DFT results

1. monoclinic La$_{2}$Y$_{3}$Ta$_{2}$O$_{12}$ (C2/m): HSE06 (remark: doubtful: a missing or small moment may come from starting with too little spin, or none) calculated E$_{gap}$ 0.00 eV
2. tetragonal SrSiP$_{2}$ (I-42d): r2SCAN calculated E$_{gap}$ 1.51 eV
3. orthorhombic CoFeB$_{2}$ (Amm2): HSE06 net spin moment 0.75 μB/atom
4. trigonal RbCsZn$_{2}$P$_{2}$ (P-3m1): SevenNet-0 (machine-learned potential) (remark: without LO-TO splitting) ω$_{max}$(Γ) 238 cm⁻¹
5. tetragonal Sr$_{3}$ZnN$_{2}$O (P4/mmm): r2SCAN ΔE$_{f}$ -1.39 eV atom⁻¹
6. ZrSn2S4Se2 (P3m1), +3% uniaxial strain along [11-20], other dimensions held: rVV10 (remark: without LO-TO splitting) ω$_{max}$(Γ) 311 cm⁻¹
7. Mg3Zn4S7 (R3m): HSE06 calculated lowest direct bandgap 3.535 eV
8. orthorhombic HfSe$_{2}$ (Pnma): HSE06 calculated lowest direct bandgap 0.839 eV; vs lab value: HfSe2 (1T, P-3m1): smallest direct gap = 2.02 eV (reflectivity)
9. wurtzite GaAs (P6$_{3}$mc): revTPSS (remark: doubtful: it includes the strain energy of another functional's geometry) energy relative to zinc blende 9.14 meV/atom
10. monoclinic GaVO$_{4}$ (P2/c): PBEsol+U ε$_{∞}$ (isotropic average) 7.076, direction-averaged n(0) 2.660
11. monoclinic BiSb$_{3}$S$_{4}$Te$_{2}$ (Pm): HSE06+D3(BJ) (remark: doubtful) hole conductivity effective mass (directional harmonic mean) 0.365 m₀
12. rhombohedral SrIrGe$_{2}$ (R-3m): MACE-MPA-0 (machine-learned potential) elastic stiffness coefficient c$_{44}$ 31.64 GPa, Poisson's ratio (Voigt–Reuss–Hill average) 0.387, longitudinal sound speed in the polycrystalline material 3.637 km/s, v$_{t}$ (polycrystal) 1.563 km/s, Debye temperature from elastic constants 188.3 K
13. hexagonal LiZrNO (P-6m2): WC electron effective mass m* 0.53 m₀
14. In2CH2 (P-3m1): PET-MAD-S 1.6 (machine-learned potential) lowest zone-center optical phonon frequency (negative if imaginary) 108.8 cm⁻¹
15. orthorhombic W$_{2}$Nb$_{2}$CN$_{3}$ (Amm2), cell parameters taken from Ta$_{2}$Nb$_{2}$CN$_{3}$: HISS near-Fermi-level density of states (DOS, window half-width ≈ 0.2 eV) 0.197 states/eV per atom
16. Zr4PtCu (Cmmm): r2SCAN ΔE$_{f}$ -0.46 eV atom⁻¹